{"formula": "MgCdZn4O6", "sg": "#143", "xc": "PBEsol", "formation energy [eV per atom]": -1.61}
{"formula": "CdZnSSe", "sg": "P3m1", "xc": "HSE06@PBE", "computed smallest direct gap [eV]": 1.438, "experiment": "Cd0.5Zn0.5S0.5Se0.5 (wurtzite, P63mc): band gap 2.45 eV (film, 300 K, optical transmission)"}
{"formula": "Hf2CoAuSn2", "sg": "#160", "xc": "PBEsol", "elastic constant C13 [GPa]": 89.49, "elastic constant C33 [GPa]": 238.2, "elastic constant C44 [GPa]": 73.40}
{"formula": "AlB2P3(11-20)", "sg": "#156", "case": "thickness t = 3.4 Å", "xc": "PBE", "electron affinity [eV]": 4.13}
{"formula": "CaMnZn2(100)", "sg": "#129", "case": "thickness t = 8.1 Å", "xc": "PBEsol", "work function [eV]": 3.01}
{"formula": "YScAlInN4", "sg": "#25", "xc": "LDA", "remark": "doubtful: it includes the strain energy of another functional's geometry", "energy of mixing from YScIn2N4 and YScAl2N4 in the Pmm2 structure [meV/atom]": 17.17}
{"formula": "Bi3Sb3Se3TeS5", "case": "two-dimensional crystal", "xc": "HSE06", "remark": "doubtful: it includes the strain energy of another functional's geometry", "energy of mixing from BiSbSeTe2 and BiSbSeS2 as such sheets [meV/atom]": -3.038}
{"formula": "Sn2GeSeTe2", "sg": "#156", "xc": "r2SCAN", "computed widest gap near the Fermi level [eV]": 0.472, "computed gap between filled and empty levels [eV]": 0.472}
{"formula": "Mg2CoO4", "sg": "#227", "xc": "r2SCAN", "computed widest gap near the Fermi level [eV]": 1.060, "computed gap between filled and empty levels [eV]": 1.060}
{"formula": "CaCuF4", "sg": "#140", "case": "neutral antisite calcium on the copper sublattice (Ca_Cu), supercell of 24 atoms", "xc": "LDA", "net spin moment of the cell [μB]": 3, "largest spin moment on one atom [μB]": 0.655}
{"formula": "LiMg7", "sg": "#229", "xc": "PBEsol", "density of states within about 0.4 eV of the Fermi level [states/eV per atom]": 0.381, "highest zone-centre vibration of the computed cell [cm⁻¹]": 289.8, "energy of mixing from Li and Mg in the Im-3m structure [meV/atom]": -22.85}
{"formula": "Ti4CS", "sg": "#119", "xc": "PET-OMat-S (machine-learned potential)", "remark": "without LO-TO splitting", "highest zone-center phonon frequency [cm⁻¹]": 663}
{"formula": "InAlS3", "sg": "P63/mmc", "case": "(10-10) surface, 6.8 Å film", "xc": "PBEsol", "remark": "doubtful: it includes the strain energy of another functional's geometry", "surface energy [J/m²]": 0.29}
{"formula": "B1 lanthanum phosphide", "case": "barium substitutional on lanthanum (Ba_La), 1 out of 16", "xc": "AM05", "remark": "doubtful", "density of states within about 0.4 eV of the Fermi level [states/eV per atom]": 0.244}
{"formula": "wurtzite AlP", "sg": "P63mc", "case": "(10-10) surface, 10.0 Å film", "xc": "HSE06@PBE", "electron affinity [eV]": 3.60}
{"formula": "anti-NiAs-type niobium mononitride(10-10)", "case": "thickness t = 10.3 Å", "xc": "LDA", "density of states within about 0.2 eV of the Fermi level [states/eV per atom]": 0.544}